{"formula": "monoclinic RbGeH2", "sg": "#5", "xc": "BEEF-vdW", "reciprocal of the direction-averaged inverse hole effective mass [m0]": 1.741}
{"formula": "monoclinic Au2CdSiSe2Te2", "sg": "#5", "xc": "AM05", "formation enthalpy [eV atom⁻¹]": -0.1}
{"formula": "triclinic Mn3HgTe4", "sg": "#1", "case": "under uniaxial strain of -3% in the [010] direction", "xc": "r²SCAN", "highest Γ-point phonon frequency of the simulation cell [cm^-1]": 193.3, "largest single-site spin moment (m_max) [μ_B]": 4.487, "E(ε) − E(0) [meV/atom]": 4.546, "uniaxial stress σ (positive in tension) [GPa]": -1.467}
{"formula": "hexagonal Hf2NSe", "sg": "#194", "xc": "BLYP", "average volume per atom [Å³ per atom]": 16}
{"formula": "trigonal CsRbSeF6", "sg": "#156", "xc": "PBEsol", "remark": "without LO-TO splitting", "highest phonon wavenumber at q = 0 (without LO–TO splitting) [cm^-1]": 517}
{"formula": "tetragonal Y3Au2Ge", "sg": "#123", "xc": "r²SCAN", "calculated band gap [eV]": 0.0}
{"formula": "tetragonal YHfZn4", "sg": "#123", "xc": "r²SCAN", "formation enthalpy [eV atom⁻¹]": -0.2}
{"formula": "rhombohedral ZrTe2", "sg": "#166", "case": "pressurized to 1.5 GPa", "xc": "HSEsol", "calculated band gap [eV]": 0.0}
{"formula": "orthorhombic Ga5P4As", "sg": "#44", "xc": "PBEsol", "calculated band gap [eV]": 1.3, "expt.": "Ga5P4As (alloy, F-43m): band gap = 2.2 eV (300 K)"}
{"formula": "rhombohedral CaGa2Sb2O7", "sg": "#155", "xc": "MACE-MPA-0 (machine-learned potential)", "lowest zone-center optical phonon frequency (negative if imaginary) [cm^-1]": 26.51}
{"formula": "tetragonal Ni7Al", "sg": "#139", "case": "biaxially strained by +0.75% in the (100) plane", "xc": "r²SCAN", "c lattice constant [angstrom]": 14.14, "ρ [g/cm3]": 8.401, "average nearest-neighbor distance ⟨d_NN⟩ [angstrom]": 2.452, "shortest Ni–neighbor distance in the first coordination shell [angstrom]": 2.438, "distance from Ni to its farthest first-shell neighbor [angstrom]": 2.521, "ε_⊥ (normal to the (100) plane) [%]": -0.887}
{"formula": "tetragonal YBiO2I2", "sg": "#99", "xc": "r2SCAN+D3(BJ)", "CBM effective mass [m0]": 0.27}